Simulation summary

According to LDA, a rhodium dopant on a gallium site (Rh_Ga) in GaS in R-3m (1-in-14 replacement) (remark: doubtful) has a calculated width of the largest electronic gap close to E_F of 0.353 eV. When GaS (3-layer polytype, R-3m) is measured, the band gap is 2.55 eV (film, room-temperature photoluminescence).
According to r2SCAN, neutral interstitial helium (Heᵢ) in BaCoS₂O₈ in C2/m (36-site supercell) has a calculated width of the largest electronic gap close to E_F of 1.758 eV and a calculated gap between the highest occupied and lowest unoccupied levels of 1.758 eV.
At the B3LYP level, a neutral selenium-on-tin antisite (Se_Sn) in Pb₂SnSeTe₂ in P3m1 (24-site supercell) (remark: doubtful) shows a calculated width of the largest electronic gap close to E_F of 0.612 eV and a calculated gap between the highest occupied and lowest unoccupied levels of 0.612 eV.
At the B1WC level, a neutral aluminum-on-magnesium antisite (Al_Mg) in MgAl₂Se₄ in P-42m (28-site supercell) shows a calculated width of the largest electronic gap close to E_F of 2.513 eV and a calculated gap between the highest occupied and lowest unoccupied levels of 0.000 eV.
According to PBEsol, a neutral Te-on-Se antisite in Cd4MnSe4Te in I-4 (30-atom cell) has a calculated width of the largest electronic gap close to E_F of 0.290 eV and a calculated gap between the highest occupied and lowest unoccupied levels of 0.290 eV.
At the revTPSS level, a neutral oxygen monovacancy (V_O) in ZnN₂O₆ in Pa-3 (36-site supercell) shows a calculated width of the largest electronic gap close to E_F of 3.144 eV and a calculated gap between the highest occupied and lowest unoccupied levels of 3.144 eV.
According to HSE06, MgSc₄ZnO₈ in R3m has a calculated width of the largest electronic gap close to E_F of 5.777 eV and a calculated gap between the highest occupied and lowest unoccupied levels of 5.777 eV.
According to HSE06, an arsenic dopant on a selenium site (As_Se) (site 2 of 3) in La₃CuSiSe₇ in P6₃ (1-in-14 replacement) has a calculated width of the largest electronic gap close to E_F of 1.688 eV and a calculated gap between the highest occupied and lowest unoccupied levels of 0.000 eV.
At the PBEsol level, a chlorine dopant on an iodine site (Cl_I) in antiperovskite K₃OI (1-in-7 replacement) shows a calculated width of the largest electronic gap close to E_F of 1.111 eV and a calculated gap between the highest occupied and lowest unoccupied levels of 1.111 eV.
According to r2SCAN, an aluminum dopant on a zinc site (Al_Zn) in Be₂ZnTe₃ in Cc (1-in-6 replacement) has a calculated width of the largest electronic gap close to E_F of 2.172 eV and a calculated gap between the highest occupied and lowest unoccupied levels of 0.000 eV.
At the revM06 level, a neutral selenium-on-tellurium antisite (Se_Te) (site 2 of 2) in ordered SnSe₀.₂₅Te₀.₇₅ in Cmmm (32-site supercell) (remark: doubtful) shows a calculated width of the largest electronic gap close to E_F of 1.176 eV and a calculated gap between the highest occupied and lowest unoccupied levels of 1.176 eV.
According to r²SCANh, In₆AlP₇ in C2 has a calculated width of the largest electronic gap close to E_F of 1.862 eV and a calculated gap between the highest occupied and lowest unoccupied levels of 1.862 eV.
At the r2SCAN level, a gold dopant on a copper site (Au_Cu) in delafossite ScCuO₂ in R-3m (25% Au doping) shows a calculated width of the largest electronic gap close to E_F of 2.219 eV and a calculated gap between the highest occupied and lowest unoccupied levels of 2.219 eV. In experiments on undoped ScCuO2 (3-layer polytype, R-3m), the optical gap is 3.88 eV (powder, UV-vis absorption spectra).
According to r²SCAN+D3(BJ), a carbon dopant on a nitrogen site (C_N) (next to 3 Ga and 3 Sc) in Sc₂GaAl₂N₅ in R-3m (5% C doping) has a calculated width of the largest electronic gap close to E_F of 1.406 eV and a calculated gap between the highest occupied and lowest unoccupied levels of 0.000 eV.
According to r²SCAN+rVV10, neutral interstitial fluorine (Fᵢ) in Rb₂NaRhBr₆ in P-3m1 (30-site supercell) has a calculated width of the largest electronic gap close to E_F of 1.527 eV and a calculated gap between the highest occupied and lowest unoccupied levels of 0.000 eV.
According to RS-DDH, monoclinic InVO₄ in C2/m has a calculated width of the largest electronic gap close to E_F of 5.388 eV and a calculated gap between the highest occupied and lowest unoccupied levels of 5.388 eV.